Calculated properties

r2SCAN meta-GGA gives orthorhombic lanthanum indium oxide (001) (Pnma, #62) (top layer O, then 2 O and La, from the bulk band edges) an electron affinity of 2.08 eV.

r2SCAN meta-GGA gives Sc7BCl12 (11-20) (R3, #146) (top layer Cl, then Cl, Cl and Sc, from the bulk band edges) an electron affinity of 3.85 eV.

r2SCAN+rVV10 gives the (010) surface of NaErCl4 (P2/c) (ending in 2 Cl over Na, from the bulk band edges) (remark: 4f levels left out) an electron affinity of 2.35 eV.

HSE06 hybrid DFT predicts that PtSi3P2 (20-3) (P1, #1) (top layer PtSi1.5P (out of PtSi2P), then SiP, from the bulk band edges) has an electron affinity of 4.43 eV.

r2SCAN+rVV10 gives the (101) surface of α-SnSe (Pnma) (ending in half a plane of Sn over Sn, from the bulk band edges) an electron affinity of 3.89 eV. As measured, SnSe (orthorhombic (GeS-type, Pnma)) has an electron affinity of 4.03 eV ((100) face, photoemission plus optical absorption).

r2SCAN meta-GGA predicts that Bi12SnO20 (110) (I23, #197) (top layer half a layer of Bi, then 3 O, from the bulk band edges) has an electron affinity of 2.84 eV.

r2SCAN+rVV10 predicts that Cs2PdI2Br4 (112) (I4/mmm, #139) (top layer Br, then I, from the bulk band edges) has an electron affinity of 5.20 eV.

r2SCAN+U predicts that the (10-1) surface of NiP4O11 (P21/c) (ending in half a plane of O over half a plane of O, PO, P, PO, half a plane of O, 2 O, half a plane of O, 2 O, O, P, Ni, Ni, P, O, 2 O, 2 O, 2 O, 2 O, PO, P, PO, PO, P, PO, 2 O, 2 O, 2 O and 2 O, from the bulk band edges) has an electron affinity of 4.18 eV.

r2SCAN meta-GGA gives the (001) surface of Ag2ZnSnS4 (I-42m) (ending in half a plane of Ag over 2 S, from the bulk band edges) an electron affinity of 4.49 eV.

r2SCAN meta-GGA gives AlTa2O6 (100) (P42/mnm, #136) (top layer O, then 2 O, from the bulk band edges) an electron affinity of 4.00 eV.

r2SCAN meta-GGA gives a (011)-oriented surface of yttrium oxytungstate (Y2WO6) (P212121, #19) (top layer half a layer of O, then O, from the bulk band edges) an electron affinity of 2.60 eV.

r2SCAN+rVV10 gives the (10-1) surface of Sr4Te3Se (P2/c) (ending in Sr4Te3Se over Sr4Te3Se, from the bulk band edges) an electron affinity of 2.53 eV.

r2SCAN meta-GGA gives the (110) surface of In3GaP4 (P-43m) (ending in InGaP2 over P, from the bulk band edges) an electron affinity of 4.28 eV.

HSE06 hybrid DFT predicts that Na2Mn3Cl8 (11-23) (R-3m, #166) (top layer 0.5 Cl (out of 2 Cl), then half a layer of Mn, 1.5 Cl (out of 2 Cl) and Cl, from the bulk band edges) has an electron affinity of 2.65 eV.

r2SCAN+rVV10 predicts that perovskite BaUS3 (100) (top layer 2 S, then Ba, from the bulk band edges) has an electron affinity of 4.74 eV.

r2SCAN+rVV10 gives a (11-2)-oriented surface of nickel hexathiohypodiphosphate (NiPS3) (C2/m, #12) (top layer S, then S, Ni, P and S, from the bulk band edges) an electron affinity of 4.67 eV.

HSE06 hybrid DFT gives Ag2MgGeS4 (112) (I-4, #82) (top layer S, then Ag2MgGe, from the bulk band edges) an electron affinity of 5.08 eV.

r2SCAN meta-GGA gives Cu3Ga2(SeO3)6 (010) (P21/c, #14) (top layer Cu (out of CuGa2), then 3 O (out of 4 O), SeO, Cu, SeO (out of Se2O), 2 O, half a layer of O and Se2O, from the bulk band edges) an electron affinity of 5.28 eV.

r2SCAN meta-GGA predicts that LaNiSb (111) (F-43m, #216) (top layer La, then Ni, from the bulk band edges) has an electron affinity of 2.01 eV.

HSE06 hybrid DFT predicts that Mn3Nb(PO4)4 (101) (P1, #1) (top layer 2 O, then O, from the bulk band edges) has an electron affinity of 6.01 eV.

r2SCAN+U gives FeSnF4 (101) (P-1, #2) (top layer half a layer of Fe, then F, from the bulk band edges) an electron affinity of 2.48 eV.

r2SCAN meta-GGA gives the (110) surface of Ca3Cu2O5 (Immm) (ending in half a plane of O over Ca3Cu2O3, from the bulk band edges) an electron affinity of 3.91 eV.

r2SCAN+rVV10 predicts that Sb8Se9S3 (01-1) (P-1, #2) (top layer 2 Se, then 2 Se, from the bulk band edges) has an electron affinity of 4.64 eV.

r2SCAN+rVV10 predicts that Ga4GeSb2Te (001) (I-42m, #121) (top layer half a layer of Sb, then 2 Ga, from the bulk band edges) has an electron affinity of 4.27 eV.